First-principles data

Task: estimate the r2SCAN result for a B dopant on a Si site (next to 1 Ge and 3 Si) in ordered Ge<sub>0.4</sub>Si<sub>0.6</sub> (space group I4<sub>1</sub>, no. 80) (1 in 24).
Answer: calculated widest gap near the Fermi level 0.653 eV and calculated gap between filled and empty levels 0.000 eV

Task: estimate the HSE06 result for a Mn dopant on a Cd site (site 2 of 3) in ordered Cd<sub>0.75</sub>Hg<sub>0.25</sub>S (space group Pm, no. 6) (1 in 12).
Answer: calculated widest gap near the Fermi level 1.626 eV, calculated gap between filled and empty levels 1.626 eV, net spin moment of the cell 5 μB and largest spin moment on one atom 4.495 μB

Task: estimate the vdW-DF-cx result for wurtzite GaP (space group P63mc).
Answer: calculated widest gap near the Fermi level 1.361 eV and calculated gap between filled and empty levels 1.361 eV
In the lab, GaP (P63mc) shows a band gap of 2.19 eV (nanostructure, film, 10 K, photoluminescence excitation).

Task: estimate the HSE06+D3(BJ) result for a neutral vacant Ga site (site 1 of 2) in ordered In<sub>0.75</sub>Ga<sub>0.25</sub>Se (space group P1, no. 1) (32-atom cell).
Answer: calculated widest gap near the Fermi level 1.036 eV and calculated gap between filled and empty levels 0.000 eV

Task: estimate the HSE06 result for V substituting for Zr in a sheet of ZrTiI4 (1 in 6).
Answer: calculated widest gap near the Fermi level 0.929 eV, calculated gap between filled and empty levels 0.929 eV, net spin moment of the cell 3 μB and largest spin moment on one atom 2.645 μB

Q: What does SCAN give for neutral Se on the Mg site in MgAl<sub>2</sub>Se<sub>4</sub> (magnesium aluminum selenide) (space group P-42m, no. 111) (28-atom cell)?
A: The calculated widest gap near the Fermi level is 1.525 eV and the calculated gap between filled and empty levels is 1.525 eV.

Q: What does B1WC give for a Si dopant on an In site in InNbO<sub>4</sub> (indium niobium oxide) (space group Pnc2, no. 30) (1 in 4)?
A: The calculated widest gap near the Fermi level is 3.094 eV, the calculated gap between filled and empty levels is 0.671 eV, the net spin moment of the cell is 1 μB and the largest spin moment on one atom is 0.695 μB.

Q: What does GW (G0W0 from r²SCAN) give for Zr substituting for Sc (site 1 of 2) in MgSc2GeO6 (space group R3) (1 in 14)?
A: The calculated widest gap near the Fermi level is 5.140 eV.

Q: What does DD-RSH-CAM give for Sn<sub>2</sub>GeSiO<sub>8</sub> (space group Imm2, no. 44)?
A: The calculated widest gap near the Fermi level is 5.419 eV and the calculated gap between filled and empty levels is 5.419 eV.

Task: estimate the PBEsol result for a Co dopant on an Al site in chalcopyrite AlCuS<sub>2</sub> (space group I-42d, no. 122) (1 in 8) (remark: doubtful).
Answer: calculated widest gap near the Fermi level 0.812 eV
Measurements on undoped AlCuS2 (I-42d) find a band gap of 3.5 eV (optical absorption and thermoreflectance).

Task: estimate the optB86b-vdW result for Sn3O4 (space group P21/c).
Answer: calculated widest gap near the Fermi level 1.880 eV and calculated gap between filled and empty levels 1.880 eV
When Sn3O4 (P21/c) is measured, the band gap is 2.61 eV (nanostructure, diffuse reflectance).

Q: What does HISS+SOC give for SnCdAg<sub>2</sub>SSe<sub>3</sub> (space group Cm, no. 8)?
A: The calculated widest gap near the Fermi level is 1.147 eV and the calculated gap between filled and empty levels is 1.147 eV.

Task: estimate the evGW0@PBEsol result for Rb2Pt3S4 (space group Fmmm).
Answer: calculated widest gap near the Fermi level 2.279 eV and calculated gap between filled and empty levels 2.279 eV

Task: estimate the HSE06 result for a Sb dopant on a P site in CsRbCd<sub>2</sub>P<sub>2</sub> (cesium rubidium cadmium phosphide) (space group P-3m1, no. 164) (1 in 8).
Answer: calculated widest gap near the Fermi level 0.740 eV and calculated gap between filled and empty levels 0.740 eV

Task: estimate the HISS result for N substituting for O (site 2 of 4) in Ba2CoSi2O7 (space group C2/c) (1 in 28).
Answer: calculated widest gap near the Fermi level 3.471 eV, calculated gap between filled and empty levels 3.471 eV, net spin moment of the cell 13 μB and largest spin moment on one atom 2.744 μB

Task: estimate the r²SCAN+rVV10 result for InSb<sub>2</sub>O<sub>4</sub>Br (space group P4/mmm, no. 123).
Answer: calculated widest gap near the Fermi level 1.275 eV and calculated gap between filled and empty levels 1.275 eV

Q: What does r²SCAN0 give for Ti substituting for Sn in Zn2SnSe4 (space group I-42m) (1 in 5)?
A: The calculated widest gap near the Fermi level is 3.295 eV and the calculated gap between filled and empty levels is 3.295 eV.

Q: What does rVV10 give for a neutral vacant S site in ordered WS<sub>0.5</sub>Se<sub>1.5</sub> (space group Pmm2, no. 25) (24-atom cell)?
A: The calculated widest gap near the Fermi level is 0.323 eV and the calculated gap between filled and empty levels is 0.323 eV.

Task: estimate the DSH result for ScNiF<sub>5</sub> (scandium nickel fluoride) (space group C2/c, no. 15) (remark: not the ground state).
Answer: calculated widest gap near the Fermi level 11.09 eV, calculated gap between filled and empty levels 11.09 eV and largest spin moment on one atom 1.865 μB

Task: estimate the PBEsol result for BeZnTe<sub>2</sub> (beryllium zinc telluride) (space group P3m1, no. 156).
Answer: calculated widest gap near the Fermi level 1.647 eV and calculated gap between filled and empty levels 1.647 eV

Task: estimate the GW (G0W0 from HSE06) result for a neutral Sc vacancy (site 1 of 2) in ScAlN2 (space group R3m) (32-atom cell) (remark: doubtful).
Answer: calculated widest gap near the Fermi level 1.454 eV

Q: What does HISS give for V<sub>2</sub>FeAg<sub>2</sub>KO<sub>8</sub> (space group P-3, no. 147) (remark: not the ground state)?
A: The calculated widest gap near the Fermi level is 3.872 eV, the calculated gap between filled and empty levels is 3.872 eV and the largest spin moment on one atom is 4.272 μB.
When it is measured, the ordered moment is 3 μB (for Fe, 1.5 K, neutron powder diffraction).

Q: What does r²SCAN+rVV10 give for Ga<sub>3</sub>In<sub>5</sub>Te<sub>2</sub>Se<sub>6</sub> (space group P1, no. 1)?
A: The calculated widest gap near the Fermi level is 0.873 eV and the calculated gap between filled and empty levels is 0.873 eV.

Q: What does HSE06 give for ordered GaP<sub>0.875</sub>As<sub>0.125</sub> (space group P3m1, no. 156)?
A: The calculated widest gap near the Fermi level is 1.872 eV and the calculated gap between filled and empty levels is 1.872 eV.

Q: What does rVV10 give for a neutral vacant Cl site (next to 2 Mg and 1 Mn) in MgMn<sub>2</sub>Cl<sub>6</sub> (magnesium manganese chloride) (space group C2/m, no. 12) (36-atom cell) (remark: not the ground state)?
A: The calculated widest gap near the Fermi level is 1.527 eV and the calculated gap between filled and empty levels is 0.000 eV.

Q: What does HSE06+D3(BJ) give for a neutral vacant Br site (next to 1 Cd and 2 Sn) in Cd<sub>2</sub>SnBr<sub>6</sub> (cadmium tin bromide) (space group C2/m, no. 12) (36-atom cell)?
A: The calculated widest gap near the Fermi level is 1.513 eV, the calculated gap between filled and empty levels is 0.834 eV, the net spin moment of the cell is 1 μB and the largest spin moment on one atom is 0.177 μB.

Q: What does DD-r²SCANH give for wolframite InTaO4 (space group P2/c)?
A: The calculated widest gap near the Fermi level is 6.232 eV and the calculated gap between filled and empty levels is 6.232 eV.

Q: What does LDA give for an As dopant on a S site (site 2 of 6) in Cd<sub>4</sub>Mg<sub>3</sub>S<sub>6</sub>Se (space group Cm, no. 8) (1 in 12)?
A: The calculated widest gap near the Fermi level is 1.028 eV and the calculated gap between filled and empty levels is 0.135 eV.

Q: What does rVV10 give for a P dopant on a Se site (next to 2 Pt and 1 Te) in Pt<sub>2</sub>SSe<sub>2</sub>Te (space group P2<sub>1</sub>, no. 4) (6.25% P) (remark: doubtful: the moment doesn't fit the electron count, so bands are partly filled on this k-mesh)?
A: The calculated widest gap near the Fermi level is 0.588 eV and the calculated gap between filled and empty levels is 0.000 eV.

Q: What does r2SCAN give for a vanadium dopant on a Ni site in ilmenite-type TiNiO<sub>3</sub> (1 in 8)?
A: The calculated widest gap near the Fermi level is 1.846 eV and the calculated gap between filled and empty levels is 0.190 eV.

Task: estimate the r2SCAN result for Na3Sn2F6Cl (space group R-3c).
Answer: calculated widest gap near the Fermi level 3.658 eV and calculated gap between filled and empty levels 3.658 eV
Experiment gives it an optical gap of 3.88 eV (UV-vis-NIR diffuse reflectance edge).

Task: estimate the GW (G0W0 from PBE) result for a Ge dopant on a Sn site (site 1 of 4) in Mg<sub>3</sub>Sn<sub>5</sub>O<sub>8</sub> (magnesium tin oxide) (space group P4mm, no. 99) (1 in 10).
Answer: calculated widest gap near the Fermi level 1.765 eV and calculated gap between filled and empty levels 1.765 eV